Calculated properties

When GeSi₃C (R3m) (+3.6% biaxial strain in (0001), no Poisson relaxation) is calculated with rev-vdW-DF2, the density of states within about 0.2 eV of the Fermi energy is 0.056 states/eV per atom, the strain energy Es is 28.39 meV/atom and the average in-plane normal stress (+ tensile, − compressive) is 6.954 GPa.
When W3MoS7Se (P3m1) (-1.5% uniaxial strain along [1-100], other dimensions held) is calculated with GFN1-xTB (tight binding) (remark: doubtful), the electron effective mass m* is 1.18 mₑ.
We ran r2SCAN on ilmenite LiNbO₃ and found that its V/N is 11.1 A^3/atom. When it is measured, the volume is 11.26 Å³/atom (diffraction).
We ran PBE on CaSrZr₂O₆ (P4/mmm) and found that its formation energy from the elements is -3.21 eV per atom.
When RbSrCoO₃ (Cmce) is calculated with r2SCAN, the net magnetization is 0.00 Bohr magnetons per atom.
We ran PBE on Au and found that its second-order elastic constant C44 is 28.15 GPa. In experiments on it, the C44 is 42 GPa (fcc, 298 K).
When zinc-blende CuCl (uniaxial [110] strain of +4.5%) is calculated with PET-OMAD-S+D3(BJ) (machine-learned potential), the lowest ω_opt(Γ) (< 0 if imaginary) is 170.9 1/cm.
When a sheet of Zr₂Se₃Te (at the lattice parameters of W₂Se₃Te) is calculated with PBE (remark: doubtful), the E_vac − EF is 4.82 eV.
We ran PBE+D3(BJ) on GaAl2As3 (Imm2) (+3% biaxial strain in the (001) plane, other dimensions held) and found that its calculated E_gap is 0.87 eV.
We ran PBE on GaAlCO (P6₃mc) and found that its formation energy from the elements is -0.73 eV per atom.
We ran r2SCAN on Li₄Co₃OF₈ (Cm) ((100)-plane biaxial strain: +1%) and found that its lattice constant a is 9.535 angstrom, its lattice parameter b is 2.848 angstrom, its c-axis length is 11.40 angstrom, its calculated density is 4.083 g/cm3, its avg. NN distance rNN is 2.001 angstrom and its shortest bond length from F to its first coordination sphere is 1.939 angstrom.
We ran PBE on Mo3P (I-42m) (-1.5% uniaxial strain along [001]) and found that its density of states within about 0.4 eV of the Fermi energy is 0.666 states/eV per atom.
When MnCoPd3Ni3 (P-4m2) (-1% biaxial strain in the (001) plane) is calculated with PBE, the strain perpendicular to the (001) plane is 1.155 %.
We ran PBEsol+D3(BJ) on Al₄SbAs₃ (P-43m) (+3% axial strain along [001] at fixed cross-section) and found that its calculated minimum direct band gap is 0.576 eV.
We ran PBE on Nb2AsP3 (Cm) (remark: without LO-TO splitting) and found that its highest optical phonon frequency at Γ is 381 1/cm.
When La₂ScAlO₆ (C2/m) is calculated with SevenNet-0 (machine-learned potential), the V/N is 12.3 A^3/atom.